Computed values

ordered Na1.5Li1.5MnCO7P (space group P1, #1) / r2SCAN+U / average volume per atom: 11.2 A^3/atom
intermetallic La2CuZn5 (space group Cmcm, #63) / r2SCAN / average volume per atom: 20.2 A^3/atom
Ca2Si5N8 (space group P21, #4) / r2SCAN / average volume per atom: 11.7 A^3/atom
LaTe2 (space group Immm) / r2SCAN+rVV10 / average volume per atom: 35.3 A^3/atom [observed: LaTe2 (P4/nmm): volume = 31.74 Å³/atom (diffraction)]
intermetallic Sr6Au2In (space group Immm, #71) / r2SCAN / average volume per atom: 37.1 A^3/atom
intermetallic Rh2PtZn8 (space group Immm, #71) / r2SCAN / average volume per atom: 14.2 A^3/atom
intermetallic Ta2MnPd8 (space group C2/m, #12) / r2SCAN / average volume per atom: 15.4 A^3/atom
Cs6BrF5 (space group C2/m, #12) / r2SCAN+rVV10 / average volume per atom: 29.5 A^3/atom
Pt4Zn4Ga3 (space group Immm) / r2SCAN / average volume per atom: 15.6 A^3/atom
NiAl2O4 (space group Imma) / r2SCAN+U / average volume per atom: 9.3 A^3/atom
GdSeAt (space group Pmmn, #59) / r2SCAN+rVV10 / average volume per atom: 37.6 A^3/atom
strontium copper gold germanide (Sr2Cu3AuGe4) (space group P-4m2, #115) / r2SCAN / average volume per atom: 19.1 A^3/atom
C12H12N4 (space group C2/c, #15) / r2SCAN+rVV10 / average volume per atom: 8.8 A^3/atom
intermetallic LuPdCuCd (space group F-43m, #216) / r2SCAN / average volume per atom: 17.9 A^3/atom
C30H28N2O4 (space group P-1, #2) / r2SCAN+rVV10 / average volume per atom: 8.9 A^3/atom
intermetallic Ni4Cu2Zn3 (space group C2/m, #12) / r2SCAN / average volume per atom: 11.4 A^3/atom
lanthanum niobium nitride (La2NbN3) (space group C2/c, #15) / r2SCAN / average volume per atom: 16.6 A^3/atom
sodium barium yttrium telluride (NaBa2YTe4) (space group P2/m, #10) / r2SCAN+rVV10 / average volume per atom: 36.6 A^3/atom
intermetallic ScPd5Al2 (space group I4/mmm, #139) / r2SCAN / average volume per atom: 14.9 A^3/atom
Cs2AmO2F4 (space group C2/m) / r2SCAN / average volume per atom: 20.1 A^3/atom
cysteine (space group P21/c, #14) / r2SCAN+rVV10 / average volume per atom: 9.6 A^3/atom [observed: volume = 9.97 Å³/atom (298 K, diffraction)]
Bi12ZnO20 (space group I23) / r2SCAN / average volume per atom: 15.6 A^3/atom
vanadium molybdenum silicide (V2MoSi) (space group Ama2, #40) / r2SCAN / average volume per atom: 13.3 A^3/atom
Sc4Ir3Pt (space group R-3m) / r2SCAN / average volume per atom: 16.9 A^3/atom